| crystal | symmetry | case | expt. | theory | result |
|---|---|---|---|---|---|
| C8H12 | C2/c | at 2 GPa | C8H12 (C2/c): b = 6.072 Å (103 K, diffraction, on the paper's own axes) | r2SCAN+D3(BJ) | lattice parameter a 13.93 Å; b-axis lattice constant 5.680 Å; cell parameter along the c axis 8.254 Å; crystallographic density Dx 1.272 g/cc; ⟨dNN⟩ 1.124 Å; shortest C–neighbor distance in the first coordination shell 1.079 Å |
| GeSeTe | Immm | - | GeSeTe (β): density = 5.2 g/cm³ (phase obtained by shock compression) | r2SCAN+D3(BJ) | lattice parameter a 3.759 Å; b-axis lattice constant 7.801 Å; cell parameter along the c axis 12.32 Å; crystallographic density Dx 5.135 g/cc; ⟨dNN⟩ 2.478 Å; shortest Te–neighbor distance in the first coordination shell 2.597 Å |